First-principles data

## 6H-zinc(II) sulfide, Pd$_\text{Zn}$ defect (site 3 of 3), 1 in 18
HSE06 results
remark: doubtful: the moment doesn't fit the electron count, so bands are partly filled on this k-mesh
calculated widest gap near the Fermi level: 1.475 eV
calculated gap between filled and empty levels: 0.000 eV
net spin moment of the cell: 1 μB
largest spin moment on one atom: 0.580 μB
measured: undoped ZnS (6H, P63mc): band gap 3.84 eV

## In2GaAl3N6 in R3, neutral In vacancy (site 1 of 2), 48-atom cell
HSE06 results
remark: doubtful
calculated widest gap near the Fermi level: 0.971 eV

## TaLaMg$_{2}$N$_{4}$ in Pmn2$_{1}$, orthorhombic
DD-r²SCANH results
calculated widest gap near the Fermi level: 3.929 eV
calculated gap between filled and empty levels: 3.929 eV

## β-bismuth tantalate
HISS results
calculated widest gap near the Fermi level: 4.667 eV
calculated gap between filled and empty levels: 4.667 eV
measured: band gap 3.06 eV (powder, UV-vis diffuse reflectance)

## HgCr$_{2}$O$_{4}$ (mercury chromite) in I4$_{1}$/amd, tetragonal
r2SCAN results
calculated widest gap near the Fermi level: 1.111 eV
calculated gap between filled and empty levels: 1.111 eV

## Nb$_{2}$GeO$_{6}$ in Cc, monoclinic, Ta$_\text{Nb}$ defect (site 2 of 2), 1 in 8
r²SCANh results
calculated widest gap near the Fermi level: 2.835 eV
calculated gap between filled and empty levels: 2.835 eV

## Na$_{2}$TiF$_{6}$ (sodium fluorotitanate) in P$\bar{3}$1m, trigonal, O$_\text{F}$ defect, 1 in 18
HSE06 results
calculated widest gap near the Fermi level: 3.567 eV
calculated gap between filled and empty levels: 3.567 eV
net spin moment of the cell: 1 μB
largest spin moment on one atom: 0.848 μB

## Cd$_{3}$MgS$_{2}$Se$_{2}$ in Fmm2, orthorhombic
DD-r²SCANH results
calculated widest gap near the Fermi level: 2.791 eV
calculated gap between filled and empty levels: 2.791 eV

## V2AgO6 in P-1, neutral O vacancy (site 3 of 3), 36-atom cell
PBEsol results
remark: doubtful: the moment doesn't fit the electron count, so bands are partly filled on this k-mesh
calculated widest gap near the Fermi level: 1.019 eV
calculated gap between filled and empty levels: 0.000 eV

## SnCdSc$_{2}$O$_{6}$ in R3, rhombohedral, Ti$_\text{Sc}$ defect (site 2 of 2), 1 in 8
B3LYP results
calculated widest gap near the Fermi level: 3.051 eV
net spin moment of the cell: 0.998 μB
largest spin moment on one atom: 0.877 μB

## MgAg2GeS4 in I-4, Pb substituting for Ge, 1 in 5
HSE06 results
calculated widest gap near the Fermi level: 1.721 eV
calculated gap between filled and empty levels: 1.721 eV

## In2Al4P5Sb in Cm, neutral P-on-Al antisite (site 4 of 4), 36-atom cell
DD-r²SCANH results
calculated widest gap near the Fermi level: 0.774 eV
calculated gap between filled and empty levels: 0.774 eV

## Cd8S7Se in Pmm2, neutral S vacancy (site 1 of 5), 32-atom cell
HSE06 results
calculated widest gap near the Fermi level: 1.897 eV
calculated gap between filled and empty levels: 1.897 eV

## CuY$_{3}$SiSe$_{7}$ in P6$_{3}$, hexagonal
HSE06 results
calculated widest gap near the Fermi level: 2.433 eV
calculated gap between filled and empty levels: 2.433 eV

## CuI2O6 in P21
HSE06 results
remark: doubtful
calculated widest gap near the Fermi level: 3.517 eV

## rutile nickel difluoride, Cl$_\text{F}$ defect, 1 in 16
DD-RSH-CAM results
calculated widest gap near the Fermi level: 7.849 eV
calculated gap between filled and empty levels: 7.849 eV
net spin moment of the cell: 0.000 μB
largest spin moment on one atom: 1.882 μB
measured: undoped NiF2 (P42/mnm): band gap 9.0 eV

## Li$_{3}$HTeO$_{4}$ in P2$_{1}$/m, monoclinic
HSE06+D3(BJ) results
calculated widest gap near the Fermi level: 5.016 eV
calculated gap between filled and empty levels: 5.016 eV

## Si$_{5}$GeSn$_{4}$ in I$\bar{4}$m2, tetragonal, neutral Si$_\text{Sn}$ defect (site 1 of 2), 30-atom cell
HSE06 results
calculated widest gap near the Fermi level: 0.787 eV
calculated gap between filled and empty levels: 0.787 eV

## CaB$_{4}$O$_{7}$ (calcium tetraborate) in Pmn2$_{1}$, orthorhombic, Mg$_\text{Ca}$ defect, 1 in 4
DD-PBE0 results
calculated widest gap near the Fermi level: 8.748 eV
calculated gap between filled and empty levels: 8.748 eV

## MnCrF5 in C2/c, Ga substituting for Mn, 1 in 4
HSE06 results
remark: doubtful
calculated widest gap near the Fermi level: 1.570 eV

## In3PAsSb in Pmm2, neutral As-on-P antisite (site 2 of 2), 24-atom cell
r²SCAN0 results
calculated widest gap near the Fermi level: 1.030 eV
calculated gap between filled and empty levels: 1.030 eV

## CaSrNF in R3m, rhombohedral, Br$_\text{F}$ defect, 1 in 13
HSE06 results
calculated widest gap near the Fermi level: 2.825 eV
calculated gap between filled and empty levels: 2.825 eV

## In2Al5As7 in R3m, Zn substituting for In (site 1 of 2), 1 in 6
LDA results
calculated widest gap near the Fermi level: 0.670 eV
calculated gap between filled and empty levels: 0.000 eV

## thortveitite (scandium disilicate), Se$_\text{Sc}$ defect, 1 in 8
HSE12s results
remark: doubtful
calculated widest gap near the Fermi level: 2.382 eV

## AlGa$_{4}$N$_{5}$ in Imm2, orthorhombic, As$_\text{N}$ defect (next to 4 Ga), 1 in 25
HSE06 results
calculated widest gap near the Fermi level: 2.708 eV
calculated gap between filled and empty levels: 2.708 eV
measured: Al0.2Ga0.8N (alloy, P63mc): optical gap 3.88 eV (film, 298 K, n-type, on sapphire, transmission cut-off near 320 nm, optical transmission)

## Sb$_{2}$SnSe$_{5}$ in P1, triclinic
HSE06+D3(BJ) results
calculated widest gap near the Fermi level: 2.119 eV
calculated gap between filled and empty levels: 2.119 eV

## MnRb$_{2}$Br$_{4}$ in I4/mmm, tetragonal, Sr$_\text{Rb}$ defect, 1 in 8
PBEsol results
calculated widest gap near the Fermi level: 1.888 eV
calculated gap between filled and empty levels: 0.000 eV

## NaBrF$_{2}$ in P6$_{3}$/mmc, hexagonal
HSE06 results
calculated widest gap near the Fermi level: 3.107 eV
calculated gap between filled and empty levels: 3.107 eV

## InS (indium monosulfide) in Pnnm, orthorhombic, Ge$_\text{S}$ defect, 1 in 16
DD-PBE0 results
calculated widest gap near the Fermi level: 1.845 eV
calculated gap between filled and empty levels: 1.845 eV
measured: undoped InS (Pnnm): band gap 1.9 eV (single crystal, 300 K, optical measurements)

## Ga$_{2}$Ca$_{2}$O$_{5}$ in Ima2, orthorhombic, S$_\text{O}$ defect (6-fold site), 1 in 20
HSE06 results
calculated widest gap near the Fermi level: 3.369 eV
calculated gap between filled and empty levels: 3.369 eV

## Ag2CdZn3Ga2S8 in P1, Ge substituting for Ga (site 2 of 2), 1 in 4
DD-r²SCANH results
calculated widest gap near the Fermi level: 1.401 eV
calculated gap between filled and empty levels: 1.024 eV
net spin moment of the cell: 1 μB
largest spin moment on one atom: 0.189 μB

## Ag2HgSnS2Se2 in C2, Au substituting for Ag, 25% Au
GW (G0W0 from HSE06) results
calculated widest gap near the Fermi level: 1.318 eV
calculated gap between filled and empty levels: 1.318 eV